Crystal  Symmetry  Case  measured  Method  Remark  Volume [Å³/atom]
RbK2Mn2F7  I4/mmm  +1.5% biaxial strain in the (001) plane  -  DFT-r2SCAN  not the ground state  16.2
tetragonal RuCoAl2  P4/mmm, #123  -  -  SevenNet-l3i5 (machine-learned potential)  -  12.7
tetragonal indium sulfide  -  -0.5% biaxial strain in the (001) plane  unstrained In2S3 (I41/amd): volume 23.49 Å³/atom (293 K, diffraction)  MACE-MPA-0+D3(BJ) (machine-learned potential)  -  23.5
trigonal HgZnSe2  P3m1, #156  +1% biaxial strain in the (0001) plane  -  DFT-r2SCAN  -  26.4